At the PET-OMAD-S (machine-learned potential) level, LiPtGa2 intermetallic (Fm-3m, No. 225) shows an E_f of -0.63 eV per atom.
According to PBEsol, the tin silicide SnSi3 (P-3m1, No. 164) (under 3 GPa pressure) has a min. optical phonon freq. at Γ (imag. as negative) of 45.52 cm-1, an average lattice thermal conductivity at 300 K of 33.38 W/mK, a lattice thermal conductivity κ_⊥ (normal to c) at 300 K of 39.20 W/mK, a lattice thermal conductivity κ_L along c at 300 K of 21.73 W/mK and an average lattice thermal conductivity of the isotopically pure crystal at 300 K of 36.22 W/mK.
At the HSE06 level, MnFeB2 (Amm2) shows a min. optical phonon freq. at Γ (imag. as negative) of 116.8 cm-1.
At the PBEsol level, the titanium silicide Ti2Si (P4/nmm, No. 129) shows a density of states within about 0.2 eV of the Fermi energy of 0.873 states/eV per atom, a Drude ħω_p (rms average over x, y and z) of 3.560 eV, an ab-plane unscreened plasma frequency of 3.832 eV, an intraband plasma frequency ω_p (E ∥ c) of 2.939 eV, a direction-averaged ρλ of 12.77 10⁻¹⁶ Ω m² and a bulk resistivity × MFP, basal plane of 11.42 10⁻¹⁶ Ω m².
According to r2SCAN+rVV10, KTlPbI4 (Cm) (remark: doubtful: it includes the strain energy of another functional's geometry) has a mixing energy relative to Tl2PbI4 and K2PbI4 in the C2/m structure of -0.113 meV atom⁻¹.
According to PBEsol, Zn2SiO4 (I-42d, No. 122) has an average volume per atom of 11.3 Å3/atom. Experimentally, Zn2SiO4 (R-3) has a volume of 12.46 Å³/atom (diffraction).
At the r2SCAN+rVV10 level, AlBN2 (Pm, No. 6) (under uniaxial strain of -1% in the [100] direction) shows an average volume per atom of 9.3 Å3/atom.
According to HSE06, TaVWRu intermetallic (P4mm, No. 99) (under uniaxial strain of -1.5% in the [110] direction) has a min. optical phonon freq. at Γ (imag. as negative) of 120.2 cm-1.
At the PBEsol+DMFT level, NbNiCo4 intermetallic (F-43m, No. 216) shows a largest lasting magnetic moment of any d shell in the paramagnetic regime of 0.461 μB, a largest unscreened (instantaneous) d-shell local moment of 1.748 μB and a quasi-particle mass in units of the bare band mass of 1.806.
According to r²SCAN, the hafnium palladium nitride Hf2PdN (R3m, No. 160) has a density of states within about 0.2 eV of the Fermi energy of 0.599 states/eV per atom, an avg. Fermi velocity v_F of 2.995 10⁵ m/s, a Drude ħω_p (rms average over x, y and z) of 3.345 eV, an ab-plane unscreened plasma frequency of 3.880 eV, an intraband plasma frequency ω_p (E ∥ c) of 1.860 eV and a direction-averaged ρλ of 16.42 10⁻¹⁶ Ω m².
According to r²SCAN, C2GeSi7 (Imm2, No. 44) (remark: without LO-TO splitting) has a top zone-centre optical mode of 638 cm-1.
At the HSE06 level, ZnMgCd4Se5Te (Cm, No. 8) shows a theoretical minimum vertical band gap of 1.654 eV.